r²SCAN predicts that In2AlAs3 [Imm2] has a V/N of 26.4 Å³ per atom.
r²SCAN gives corundum-type V2O3 [R-3c] (+2.4% uniaxial strain along [0001], other dimensions held) (remark: without LO-TO splitting) a highest-frequency Γ mode without LO–TO splitting of 542 cm^-1.
PET-OMat-S (machine-learned potential) gives Sn2Ge5C [Cmm2] (+1.6% biaxial strain in the (100) plane, other dimensions held) (remark: without LO-TO splitting) a highest-frequency Γ mode without LO–TO splitting of 442 cm^-1.
r²SCAN gives CoNi3Al2 [P2/m] a V/N of 11.4 Å³ per atom.
PBEsol+DMFT predicts that V2GaN [P63/mmc] has a max. long-lived d moment (PM state) of 0.216 μB, a highest instantaneous on-site magnetic moment of the d electrons of 1.842 μB and a quasiparticle mass renormalisation of 1.328.
r2SCAN+D3(BJ) gives HfSnSe2Te2 [C2/m] (remark: doubtful: it relaxed to a cell whose proportions differ from the given one's by over 8%) a ΘD (elastic) of 149.0 K.
BEEF-vdW predicts that CdZn2S2Te [Imm2] has an enthalpy of formation of -0.64 eV per atom.
LDA predicts that TiZrGeSe6 [R3] has a calculated energy band gap of 0.00 eV.
GGA-PBEsol predicts that MgGe4O9 [C2] (remark: without LO-TO splitting) has a highest-frequency Γ mode without LO–TO splitting of 875 cm^-1.
optPBE-vdW predicts that ZnCd2C3N6 [C2/m] ((010)-plane biaxial strain: -1%) has a total energy per atom referenced to zero strain of 1.700 meV per atom and a mean in-plane stress σ∥ (positive = tensile) of -2.028 GPa.
GW (G0W0 from r2SCAN) gives RhBiSe [P213] a calculated energy band gap of 0.86 eV.
GGA-PBEsol gives AgAlTe2 [P3m1] a softest optical mode frequency at q = 0 (negative if unstable) of 56.35 cm^-1.
GGA-PBEsol predicts that Zr5Ta [P-62m] (lattice fixed to that of Ti5Ta) (remark: doubtful) has a DOS near EF (about ±0.2 eV) of 1.240 states/eV per atom.
GGA-PBEsol gives Ba2MgIn3 [Cm] a DOS near EF (about ±0.2 eV) of 0.576 states/eV per atom, an isotropic shear modulus μ (Hill approximation) of 20.42 GPa, a VRH-averaged elastic modulus E of 50.74 GPa, a Poisson's ratio from the Hill-averaged bulk and shear moduli of 0.243, a speed of sound (longitudinal, polycrystalline) of 3.265 km/s and a transverse elastic wave velocity in the polycrystal of 1.903 km/s.
r²SCAN predicts that Nb3Ir5 [Amm2] has a softest optical mode frequency at q = 0 (negative if unstable) of 99.77 cm^-1.
HSE gives EuRhGa [P4/nmm] an enthalpy of formation of -0.79 eV per atom.
r2SCAN0 gives wurtzite ZnTe [P63mc] (+1.5% [11-20] uniaxial strain) a calculated energy band gap of 3.16 eV. In experiments on ZnTe (P63mc), the band gap is 2.3 eV (nanostructure, micro-photoluminescence of single nanowires at room temperature).
r²SCAN predicts that ZrCo2P2 [P-3m1] (P = 4.5 GPa) has a DOS near EF (about ±0.2 eV) of 0.793 states/eV per atom.
GGA-PBEsol gives ZnNiP [P4/nmm] a room-temperature resistivity of 18.0 μΩ-cm.
GGA-PBEsol predicts that Na2HPS4 [Cm] has an orientationally averaged electronic relative permittivity εr,∞ of 3.849 and a n_avg (long-wavelength limit, mean over directions) of 1.962.
r²SCAN gives CrFeCoGa [F-43m] (lattice fixed to that of CrFeCoSi) (remark: doubtful: the cells may be in different spin or electronic states, so their differences needn't come from the stated change; without LO-TO splitting) a highest-frequency Γ mode without LO–TO splitting of 338 cm^-1.
PET-OMat-S (machine-learned potential) gives CaBi [P63/mmc] (remark: without LO-TO splitting) a highest-frequency Γ mode without LO–TO splitting of 174 cm^-1.
r²SCAN gives ordered PbS0.4Se0.4Te0.2 [R3m] (+1% [0001] uniaxial strain) a softest optical mode frequency at q = 0 (negative if unstable) of 10.98 cm^-1.
GGA-PBEsol predicts that LaSc2Ga2N5 [R-3m] has an enthalpy of formation of -1.05 eV per atom.